DFT results

Task: estimate the MACE-MPA-0 (machine-learned potential) result for SnSiO<sub>4</sub> [No. 12] ((100)-plane biaxial strain: +1%).
Answer: volume 21 Å³ per atom

Task: estimate the DFT (r2SCAN) result for MgCdZn<sub>2</sub>Si<sub>2</sub>O<sub>8</sub> [No. 5] ((010)-plane biaxial strain: -1.5%).
Answer: volume 12 Å³ per atom

When SnO2 (P42/mnm) is measured, the volume is 11.91 Å³/atom (diffraction).
Q: What does DFT (PBEsol) give for SnO<sub>2</sub> [No. 180]?
A: The volume is 23 Å³ per atom.

Task: estimate the WC result for SnPb2S3 [Immm] (+3% biaxial strain in the (001) plane).
Answer: volume 26 Å³ per atom

Task: estimate the MACE-MPA-0+D3(BJ) (machine-learned potential) result for WMoSe<sub>4</sub> [No. 51] ((100)-plane biaxial strain: +3%).
Answer: volume 21 Å³ per atom

Task: estimate the DFT (PBE) result for CdGeNAs [No. 156].
Answer: volume 20 Å³ per atom

Q: What does DFT (PBEsol) give for GeSi3O8 [Immm] (+0.75% biaxial strain in the (001) plane)?
A: The volume is 8 Å³ per atom.

Q: What does DFT (PBEsol) give for Na<sub>6</sub>AsBi [No. 187]?
A: The volume is 28 Å³ per atom.

Q: What does MACE-MPA-0+D3(BJ) (machine-learned potential) give for Li<sub>2</sub>GeS<sub>3</sub> [No. 36]?
A: The volume is 20 Å³ per atom.

Q: What does MACE-MPA-0 (machine-learned potential) give for FeCoPt<sub>2</sub> [No. 65]?
A: The volume is 14 Å³ per atom.

Task: estimate the DFT (r2SCAN) result for D022 TiAl3 [I4/mmm] (-2.4% uniaxial strain along [110]).
Answer: volume 15 Å³ per atom

Task: estimate the SevenNet-0 (machine-learned potential) result for Al<sub>4</sub>AsP<sub>3</sub> [No. 215].
Answer: volume 21 Å³ per atom

Task: estimate the DFT (PBEsol) result for SbGa<sub>3</sub>PAs<sub>3</sub> [No. 6].
Answer: volume 23 Å³ per atom

In experiments on unstrained FeCO3 (R-3c), the volume is 9.76 Å³/atom (diffraction).
Task: estimate the SevenNet-l3i5 (machine-learned potential) result for siderite (FeCO<sub>3</sub>) [No. 167] ((0001)-plane biaxial strain: +1.6%).
Answer: volume 10 Å³ per atom

Task: estimate the DFT-LDA result for BaSrZr<sub>2</sub>O<sub>6</sub> [No. 123] (under 12 GPa).
Answer: volume 13 Å³ per atom

Q: What does DFT (PBEsol) give for In<sub>4</sub>Ga<sub>2</sub>P<sub>3</sub>Sb<sub>3</sub> [No. 8] ((001)-plane biaxial strain: -1.6%)?
A: The volume is 27 Å³ per atom.

Q: What does DFT (PBEsol) give for NbSnS<sub>4</sub> [No. 65]?
A: The volume is 22 Å³ per atom.

In experiments on Fe3Ga (Pm-3m), the volume is 12.45 Å³/atom (diffraction).
Q: What does DFT-LDA give for L12 Fe3Ga [Pm-3m] (spins ferromagnetic)?
A: The volume is 11 Å³ per atom.

Q: What does SevenNet-l3i5 (machine-learned potential) give for CdHgPBr [Pmm2] (remark: doubtful: it relaxed to a cell whose proportions differ from the given one's by over 8%)?
A: The volume is 31 Å³ per atom.

Q: What does DFT (PBEsol) give for Li<sub>3</sub>BiSe<sub>3</sub> [No. 161]?
A: The volume is 22 Å³ per atom.

Q: What does DFT-LDA give for In<sub>4</sub>AlP<sub>5</sub> [No. 160]?
A: The volume is 24 Å³ per atom.

In the lab, Ti (Im-3m) shows a volume of 17.68 Å³/atom (298 K, diffraction).
Q: What does DFT (PBE) give for Ti [No. 229]?
A: The volume is 17 Å³ per atom.

Q: What does RPBE give for LaFe<sub>2</sub>Si<sub>2</sub> [No. 139]?
A: The volume is 17 Å³ per atom.

Q: What does optB88-vdW give for Ag<sub>3</sub>Bi [No. 221]?
A: The volume is 21 Å³ per atom.